DFT results

Crystal	Symmetry	System	Theory	Average volume per atom [Å3/atom]	experimental value
tetragonal ordered Li0.5K1.5S	P-4m2	-	MACE-MPA-0 (machine-learned potential)	29.9	-
rhombohedral In2Te	R-3m	at 2 GPa	r2SCAN meta-GGA	29.3	-
tetragonal Ga2InN3	I-4m2	-1.5% uniaxial strain along [001]	SCAN+rVV10	12.6	-
CaTl2SiSe4	I-42m	-	HSE06 hybrid DFT	28.7	-
trirutile-type magnesium ditantalate	-	+1.6% uniaxial strain along [110]	rMS-RPBEl	11.8	unstrained MgTa2O6 (P42/mnm): volume 11.38 Å³/atom (diffraction)
tetragonal GeNb2GaSb2	P-4m2	-	GGA-PBEsol	18.7	-
orthorhombic TaLa3O7	C222_1	-	SevenNet-l3i5 (machine-learned potential)	15.5	-
monoclinic PtBa4P	P2/m	-	MACE-MPA-0 (machine-learned potential)	48.9	-
Na2Ga2OSe3	C2	+1% uniaxial strain along [010]	r2SCAN meta-GGA	22.3	-
tetragonal ScK2F5	P4/mmm	-	HSE06 hybrid DFT	19.4	-
ZrTiPd2Si4	P4mm	-	HSE06 hybrid DFT	15.3	-
tetragonal ordered Hf0.5Zr1.5Pd	P4mm	-	GGA-PBEsol	19.3	-
trigonal WSnCaO6	P312	-	r2SCAN+D3(BJ)-ATM	13.2	-
Cu2GeSe3	P31m	-	r2SCAN meta-GGA	21.8	Cu2GeSe3 (Cc): volume 21.48 Å³/atom (293 K, diffraction)
Mg2SiO4	Cmc21	-	rigid-ion Morse (force field)	9.1	Mg2SiO4 (Pnma): volume 10.37 Å³/atom (295 K, diffraction)
cubic AlYF6	Fm-3m	-	GGA-PBEsol	15.7	-
monoclinic Pt3NiW	Cm	-	GGA-PBEsol	14.2	-
rhombohedral Cd3Mg2S3Se2	R3m	-3% biaxial strain in the (0001) plane	optB88-vdW	25.1	-
orthorhombic ordered Mg0.5Zn0.5O	Cmmm	at 1.5 GPa	r2SCAN meta-GGA	12.2	-
C49 HfSi2	Cmcm	at 4 GPa	r2SCAN+SOC	15.7	HfSi2 (Cmcm) at ambient pressure: volume 16.23 Å³/atom (diffraction)
La3Y3Zn3Mg2Al	Imm2	-	HSE06 hybrid DFT	26.7	-
SrLaAuSTe2	Cmcm	-	PET-OMat-S (machine-learned potential)	29.5	-
Cu6Zn2N	Fm-3m	-	GGA-PBEsol	11.5	-
cubic NbGaSr2O6	Fm-3m	-	r2SCAN meta-GGA	12.3	-